Simulation summary

With rVV10, we obtain for Zr3TiP2Te4 in Pm an electronic density of states near the Fermi level (within about 0.2 eV) of 0.453 states/eV per atom, an isotropic shear modulus μ (Hill approximation) of 27.24 GPa, an E_Hill of 68.23 GPa and a ν_VRH of 0.252. With r2SCAN+rVV10, we obtain for orthorhombic ZrCu2Ni2Ga in Imm2 an electronic density of states near the Fermi level (within about 0.4 eV) of 0.558 states/eV per atom. Calculations on NbRuPdCu in Pmmm with vdW-DF2 yield a formation energy of -0.19 eV/atom. Calculations on orthorhombic Mg2GaPN4 in Pmn21 (-0.8% biaxial strain parallel to (001)) with DFT-PBEsol yield a computed energy band gap of 2.63 eV. With PET-MAD-S 1.6 (machine-learned potential), we obtain for SiTe2 in I-42d an average volume per atom of 34.0 A^3/atom. With DFT-PBEsol, we obtain for monoclinic SrCu2Sn2 in C2/m (ε_[001] = -1%, uniaxial) an average volume per atom of 21.7 A^3/atom. With DFT-PBEsol, we obtain for orthorhombic Ta6NiPt3 in Amm2 (-1.5% biaxial strain parallel to (100)) (remark: without LO-TO splitting) a highest phonon wavenumber at q = 0 (without LO–TO splitting) of 193 cm^-1. Calculations on tetragonal BaRh2GeAs in I4mm (+1.5% biaxial strain parallel to (001)) with PBEsol+DMFT yield a largest screened d-shell local moment in the paramagnetic phase of 0.065 μB, a max. instantaneous d moment of 1.191 μB and a quasi-particle mass in units of the bare band mass of 1.063. With WC, we obtain for tetragonal AgNiSn in P4/nmm an electronic density of states near the Fermi level (within about 0.2 eV) of 0.594 states/eV per atom. With rVV10, we obtain for triclinic ordered LuI0.5Cl0.5Br2 in P1 (remark: without LO-TO splitting) a highest phonon wavenumber at q = 0 (without LO–TO splitting) of 232 cm^-1. With hybrid DFT (HSE06), we obtain for orthorhombic Al3SbSe2 in Immm (at 0.5 GPa) an electronic density of states near the Fermi level (within about 0.2 eV) of 0.247 states/eV per atom. When Mg0.5Zn0.5O (alloy, P63mc) is measured, the band gap is 4.5 eV (film). With r2SCANh, we obtain for trigonal ordered Mg0.5Zn0.5O in P3m1 (superlattice with a 1 + 1 repeat) a computed energy band gap of 3.19 eV. Calculations on monoclinic Tl2TeSeO6F2 in Pm with DFT (r2SCAN) yield a ρ_calc of 6.216 g/cm³, a mean NN distance of 1.934 Å, a cell parameter a of 4.486 Å, a b of 7.086 Å, a c of 6.376 Å and a conventional unit-cell parameter β of 99.03 °. Calculations on tetragonal MgGeBi2 in I-42d with WC (remark: doubtful: it includes the strain energy of another functional's geometry) yield a formation energy of 0.09 eV/atom. Calculations on orthorhombic Ba2CaS3 in Immm (constrained to the Ba2SrS3 lattice) with DFT (r2SCAN) yield a mean NN distance of 3.074 Å and a Ca-site bond length averaged over the 6 nearest neighbours of 3.052 Å. Calculations on 2H-YCuO2 (ε_[0001] = +1.6%, uniaxial) with MS-B86bl yield a ΔE vs. the undeformed cell of 2.430 meV per atom and a uniaxial normal stress (compression negative) of 3.511 GPa. Calculations on cubic Ba2AlNbO6 in Fm-3m with SevenNet-0 (machine-learned potential) yield a lowest zone-centre optic mode frequency (negative when imaginary) of 124.9 cm^-1. Calculations on hexagonal PtAg2Cu3 in P-6m2 with rSCAN (remark: doubtful: it includes the strain energy of another functional's geometry) yield a formation energy of 0.04 eV/atom. Calculations on orthorhombic ordered Zr1.5Ti0.5Pd in Amm2 with EAM (force field) (remark: doubtful: it relaxed to a cell whose proportions differ from the given one's by over 8%) yield a transverse wave speed cT in a polycrystalline solid of 1.867 km s⁻¹ and a θD^el of 232.3 K. Calculations on orthorhombic ordered EuMgSi0.5Ge0.5 in Pmc21 with TASK yield a net magnetization of 2.33 Bohr magnetons per atom. Calculations on rhombohedral Nb2Ru3Co in R-3m with DFT-PBEsol yield a B0 of 276 GPa. With DFT-PBEsol, we obtain for YLuNbAsO8 in I-4m2 a B0 of 138 GPa. Calculations on rhombohedral BaRhCl6 in R-3m with DFT (r2SCAN) yield an average volume per atom of 25.3 A^3/atom. Calculations on LiAgS in Pmn21 with DFT-PBEsol (remark: doubtful) yield a static k value of 12.3.